Computed values

| Formula | Space group | Case | Method | Remark | Result | lab value |
|---|---|---|---|---|---|---|
| ZrIrGa5 | P4/mmm | neutral Ir-site vacancy (VIr), 28-atom cell | DFT-LDA | - | density of states within about 0.4 eV of the Fermi level 0.357 states/eV per atom | - |
| Nb2PtSi2 | P4/mbm | substitutional Co on the Pt site (CoPt), 1 in 6 | r²SCAN | - | density of states within about 0.4 eV of the Fermi level 0.522 states/eV per atom | - |
| TiNbV4 | F-43m | neutral V-on-Ti antisite, 24-atom cell | r²SCAN | - | density of states within about 0.4 eV of the Fermi level 1.607 states/eV per atom | - |
| Mn3Si | Fm-3m | - | r²SCAN | doubtful: the cells may be in different spin or electronic states, so their differences needn't come from the stated change | density of states within about 0.4 eV of the Fermi level 0.595 states/eV per atom; spin polarisation near the Fermi level -43.65 %; largest spin moment on one atom 1.653 μB | ordered moment 1.72 μB (for Mn, the larger of two Mn sites' moments, at a low temperature, by neutron diffraction, on a single crystal) |
| TaW3S4Se4 | Cm | Sb substituting for Se (site 4 of 4), 1 in 8 | r2SCAN+D3(BJ) | - | density of states within about 0.4 eV of the Fermi level 0.231 states/eV per atom | - |
| BaSrCa2Pt | P2/m | La substituting for Ca, 1 in 12 | r²SCAN | - | density of states within about 0.4 eV of the Fermi level 0.791 states/eV per atom | - |
| MoVSe2Te2 | P-6m2 | substitutional Ga on the vanadium site (Ga_V), 1 in 4 | r2SCAN+D3(BJ) | - | density of states within about 0.4 eV of the Fermi level 0.453 states/eV per atom; spin polarisation near the Fermi level 21.48 %; largest spin moment on one atom 1.383 μB | - |
| Sr3NiAl3Ge2 | P31m | neutral Al interstitial, 27-atom cell | AM05 | - | density of states within about 0.4 eV of the Fermi level 0.349 states/eV per atom | - |
| Rh2Al5 | P63/mmc | - | BLYP | - | density of states within about 0.4 eV of the Fermi level 0.177 states/eV per atom | - |
| NbWGeSi3 | P4mm | neutral W-site vacancy (VW), 24-atom cell | vdW-DF3-opt1 | - | density of states within about 0.4 eV of the Fermi level 0.330 states/eV per atom | - |
| Mg3Pd4Sb | R-3m | - | r2SCAN+D3(BJ)-ATM | - | density of states within about 0.4 eV of the Fermi level 0.283 states/eV per atom | - |
| ordered HfGa0.5Al1.5 | R-3m | neutral Al-on-Ga antisite defect (AlGa), 24-atom cell | r²SCAN | - | density of states within about 0.4 eV of the Fermi level 0.325 states/eV per atom | - |
| W2RhCo | I4/mmm | substitutional Ti on the W site (TiW), 1 in 16 | r²SCAN | - | density of states within about 0.4 eV of the Fermi level 0.597 states/eV per atom | - |
| Ca2Pt3InAl4 | P-4m2 | neutral Ca interstitial, 30-atom cell | GGA-PBEsol | - | density of states within about 0.4 eV of the Fermi level 0.458 states/eV per atom | - |
| Mg4Ag3In | P4/mmm | neutral In-site vacancy (VIn), 64-atom cell | GGA-PBEsol | - | density of states within about 0.4 eV of the Fermi level 0.274 states/eV per atom | - |
| KHfBr2Cl | Cmcm | - | GGA-PBEsol | - | density of states within about 0.4 eV of the Fermi level 0.362 states/eV per atom | - |